- monoclinic CuWSe4 [P2/c]: HISS computed band gap 0.0 eV
- cubic Pt2CuZn [Fm-3m]: GGA-PBEsol computed band gap 0.0 eV
- hexagonal HfWCS [P-6m2]: HSE06 hybrid DFT computed band gap 0.0 eV
- monoclinic Na2YSbS4 [P2/m]: GGA-PBEsol computed band gap 1.5 eV
- tetragonal CsK2PO4 [I-42m], under an applied pressure of 5 GPa: DFT-LDA computed band gap 4.3 eV
- Sn5SSe2Te2 [R3m]: PBE0 computed band gap 0.7 eV
- tetragonal Ti8Fe2ZnCd [I4/mmm]: HISS computed band gap 0.0 eV
- monoclinic W2Se3Te [Cm]: HISS computed band gap 1.5 eV
- Zr2TaNbO8F2 [P2], +2.25% biaxial strain in the (001) plane: HSE06 hybrid DFT computed band gap 4.8 eV
- RbSnS2F [P21/m]: GW (G₀W₀@r2SCAN) computed band gap 3.7 eV
- tetragonal potassium tellurate [I4/mmm]: DFT-LDA computed band gap 1.3 eV
- Pd5Ag2Cu [I4/mmm]: HSE12 computed band gap 0.0 eV
- CaNiC [P42/mmc], on the lattice of CaNiN: HSE12s computed band gap 0.0 eV
- Sr2BiSbO6 [R-3]: EV93 computed band gap 2.6 eV
- perovskite lanthanum lutetium oxide, [100] axis strained uniaxially by -1%: rev-vdW-DF2 computed band gap 4.5 eV [expt.: unstrained LaLuO3 (perovskite, Pnma): optical gap 5.6 eV]
- orthorhombic LaCuAuGe2 [F222]: GGA-PBEsol computed band gap 0.0 eV
- orthorhombic InGa3Al2As6 [Pmm2], at the lattice parameters of InGa3Al2P6: HSE06 hybrid DFT computed band gap 1.7 eV
- tetragonal FeCo2Sb [I4/mmm], (001) in-plane biaxial strain of -0.5%: GGA-PBEsol computed band gap 0.0 eV
- monoclinic molybdenum diphosphide [C2/m], (001) in-plane biaxial strain of +3%: HSE06 hybrid DFT computed band gap 0.0 eV [expt.: unstrained MoP2 (orthorhombic Cmc21): band gap 0 eV (metallic, no gap)]
- zinc-blende MgSe [F-43m], +2.4% biaxial strain in the (111) plane: TM computed band gap 2.7 eV [expt.: unstrained MgSe (zinc blende, F-43m): band gap 4.05 eV (300 K)]
- tetragonal SnSiP2 [I-42d]: r2SCAN meta-GGA computed band gap 0.0 eV
- cubic TiPtSi [F-43m], under an applied pressure of 6 GPa: LDA+SOC computed band gap 0.6 eV
- TaReMoP3 [Cm]: HSE06 hybrid DFT computed band gap 0.0 eV
- CoAsO4 [C2/m], -2.4% biaxial strain in the (100) plane: HISS computed band gap 5.6 eV
- ZnBe4SSe4 [I-4m2]: HSE06 hybrid DFT computed band gap 3.3 eV
- tetragonal Pb4S2SeTe [I-4m2], under an applied pressure of 1 GPa: GGA-PBEsol computed band gap 0.0 eV
- rhombohedral Sc2InN [R-3m]: HSE06 hybrid DFT computed band gap 0.0 eV
- monoclinic Y2Ag2Se3S [Cm], under an applied pressure of 2 GPa: WC computed band gap 1.6 eV
- monoclinic HfVS4 [P2/m]: PBEsol+DMFT computed band gap 0.0 eV
- trigonal Ca3Zn3S4Te2 [P3m1]: HSE06 hybrid DFT computed band gap 0.9 eV
- orthorhombic Li3Sc3Ag3Al2Ga [Imm2]: HSE06 hybrid DFT (remark: doubtful: the gap is so narrow that the bands may be crossed or inverted) computed band gap 0.1 eV
- GaAlAsN [P3m1]: HISS computed band gap 0.0 eV